## BaPr2FeS5 [No. 140]
r2SCAN shifted to the HSE06 gap results
refractive index extrapolated to infinite wavelength: 2.91
ε_inf: 8.75
refractive index at 589 nm: 2.66
static electronic birefringence: 1.129
Δn(589 nm): 1.350
direct absorption onset at α = 1 μm⁻¹: 1.76 eV

## BaAl2Te4 [No. 125]
HSE06 + spin-orbit coupling results
Seebeck coefficient at zero doping and 900 K with 1/τ(E) ∝ DOS(E): -1057 μV/K

## CaC2-III, holes
HSE06 + spin-orbit coupling results
thermoelectric power at room temperature and a carrier density of 1e+18 cm⁻³: 758 μV/K
thermoelectric power at room temperature and a carrier density of 1e+19 cm⁻³: 560 μV/K
thermoelectric power at room temperature and a carrier density of 1e+20 cm⁻³: 363 μV/K
thermoelectric power at room temperature and a carrier density of 1e+21 cm⁻³: 178 μV/K

## SrIrSi [No. 64]
r2SCAN meta-GGA results
main component Vzz of the EFG tensor at Ir: 29.2 ×10²¹ V/m²
EFG asymmetry parameter η at the Ir site: 0.87

## β-Li3TaO4 [C2/c], W on Ta's site
r2SCAN with HSE06 band edges results
(2-/3-) defect level above the top of the valence band: 5.58 eV
(2-/3-) defect level below the bottom of the conduction band: 0.63 eV

## Hf2CuAu3 [No. 99]
r2SCAN meta-GGA results
net spin moment: 0.00 μ_B/atom

## RbAu(SO4)2 [No. 2], T/K = 300
r2SCAN meta-GGA results
median τph (heat carriers, highest-κ direction): 1.8 ps

## YOsGeSi [No. 11]
r2SCAN meta-GGA results
main component Vzz of the EFG tensor at Os: -13.2 ×10²¹ V/m²
EFG asymmetry parameter η at the Os site: 0.32
absolute value of eQV_zz/h at the osmium nucleus: 274 MHz
position of the highest-frequency peak in the osmium NQR spectrum: 139 MHz

## NbMnSi [Pnma]
r2SCAN + spin-orbit coupling results
magnetocrystalline anisotropy energy per unit volume: 0.014 MJ/m³
magnetocrystalline anisotropy energy: 0.0036 meV per magnetic atom

## Si2N2O(100) (Cmc2_1)/TaVO5(100) (Pnma)
r2SCAN+rVV10 results
ideal work of separation: 1.75 J/m2
interface dipole potential step ΔV: -1.10 eV

## BiSnSbO6 [No. 163], Nb at the Sn position (Nb_Sn)
DD-RSH-CAM results
(1+/0) defect level below the bottom of the conduction band: 0.93 eV
(0/1-) defect level below the bottom of the conduction band: 0.36 eV

## Sc2Co2Ge [No. 15]
r2SCAN + spin-orbit coupling results
m_orb(Sc) for M ∥ [1 0 −0.38]: -0.003 μB
m_orb(Co) for M ∥ [1 0 −0.38]: 0.048 μB

## Ba5P3 [No. 12]
r2SCAN+rVV10 results
E_form: -1.14 eV/atom

## NiPt5Sb [No. 123]
r2SCAN meta-GGA results
mean net atomic charge of Ni from Bader analysis: 0.62 e
mean net atomic charge of Pt from Bader analysis: -0.32 e
mean net atomic charge of Sb from Bader analysis: 0.98 e

## ScMg8Au6 [No. 148]
r2SCAN meta-GGA results
main component Vzz of the EFG tensor at Au: -10.9 ×10²¹ V/m²
EFG asymmetry parameter η at the Au site: 0.33

## BaNdGaO4 [P212121], La on Ba's site, in the growth that favours it most
r2SCAN with HSE06 band edges results
remark: further charges may be stable
defect formation energy at mid-gap: -0.06 eV

## LaPd4Al6 [No. 187]
r2SCAN meta-GGA results
energy of the lowest plasmon mode: 14.16 eV

## MnAl2TeO8 [No. 65]
r2SCAN + spin-orbit coupling results
m_orb(Mn) for M ∥ [0.17 1 0]: -0.015 μB
m_orb(Mn) for M ∥ [1 −0.16 0]: -0.019 μB

## TaPt2Zn [P4/mmm]
r2SCAN meta-GGA results
main component Vzz of the EFG tensor at Ta: 1.56 ×10²¹ V/m²
absolute value of eQV_zz/h at the tantalum nucleus: 120 MHz
position of the highest-frequency peak in the tantalum NQR spectrum: 25.7 MHz
main component Vzz of the EFG tensor at Pt: 2.20 ×10²¹ V/m²
EFG asymmetry parameter η at the Pt site: 0.00

## enstatite (MgSiO3), negative charge carriers (e⁻)
r2SCAN + spin-orbit coupling results
maximum S²σ/τ at room temperature: 2.8 ×10¹⁰ W/(m K² s)
maximum S²σ/τ at 600 K: 7.8 ×10¹⁰ W/(m K² s)
maximum S²σ/τ at 900 K: 14 ×10¹⁰ W/(m K² s)

## LaCrO3(110) (Pnma)/FeSe2(001) (Pnnm) interface
r2SCAN+rVV10 with HSE06 band edges results
VBO (LaCrO3 relative to FeSe2): -1.22 eV
CBO (LaCrO3 relative to FeSe2): 1.64 eV

## Sc5TiZn4 [No. 123]
r2SCAN + spin-orbit coupling results
magnetocrystalline anisotropy energy per unit volume: 0.0064 MJ/m³
magnetocrystalline anisotropy energy: 0.0077 meV per magnetic atom

## CsAu(IO3)4 [C2]
r2SCAN meta-GGA results
absolute value of eQV_zz/h at the gold nucleus: 171 MHz
position of the highest-frequency peak in the gold NQR spectrum: 86.3 MHz

## ZnHfN2 [No. 156]
r2SCAN meta-GGA results
electron-polaron mass m_pol: 1.6 m₀

## amorphous Ti0.9Be0.1O1.9 on GaN
r2SCAN meta-GGA results
remark: a learned potential made the glass
density of the dielectric: 3.192 g/cm^3
ε_inf (insulator): 4.401

## RbCoF3 [No. 63]
r2SCAN+U shifted to the HSE06 gap results
refractive index extrapolated to infinite wavelength: 1.52
ε_inf: 2.31
refractive index at 589 nm: 1.53
static electronic birefringence: 0.005
Δn(589 nm): 0.005
Abbe number (νd): 76
measured: RbCoF3 (Pm-3m): refractive index 1.504 (powder, at 589 nm, grain immersion), electronic permittivity 2.18 (infrared reflectivity fit)

## La4CoGe [No. 15]
r2SCAN meta-GGA results
main component Vzz of the EFG tensor at Co: -8.66 ×10²¹ V/m²
EFG asymmetry parameter η at the Co site: 0.87
absolute value of eQV_zz/h at the cobalt nucleus: 88.0 MHz
position of the highest-frequency peak in the cobalt NQR spectrum: 17.3 MHz
main component Vzz of the EFG tensor at Ge: 6.60 ×10²¹ V/m²
EFG asymmetry parameter η at the Ge site: 0.35

## Mn3PtTe8 [No. 166]
r2SCAN + spin-orbit coupling results
Mn orbital magnetic moment (spin quantization axis along c): 0.053 μB

## TlAuPuTe3 [No. 63], 197Au Mössbauer parameters
r2SCAN+rVV10 results
Mössbauer quadrupole splitting of gold: -0.59 mm/s
main component Vzz of the EFG tensor at Au: -5.55 ×10²¹ V/m²
EFG asymmetry parameter η at the Au site: 0.03

## Ce2RhIr [No. 11], 193Ir Mössbauer parameters
r2SCAN meta-GGA results
Mössbauer quadrupole splitting of iridium: -4.85 mm/s
main component Vzz of the EFG tensor at Ir: -30.6 ×10²¹ V/m²
EFG asymmetry parameter η at the Ir site: 0.40

## ZnMnTe2 [R3m]
r2SCAN+rVV10 results
Zn RMS displacement per axis at 0 K: 0.051 Å
Mn RMS displacement per axis at 0 K: 0.053 Å
Te RMS displacement per axis at 0 K: 0.042 Å

## Mg4AgAu [No. 12]
r2SCAN meta-GGA results
main component Vzz of the EFG tensor at Au: -5.84 ×10²¹ V/m²
EFG asymmetry parameter η at the Au site: 0.90
absolute value of eQV_zz/h at the gold nucleus: 77.2 MHz
position of the highest-frequency peak in the gold NQR spectrum: 43.5 MHz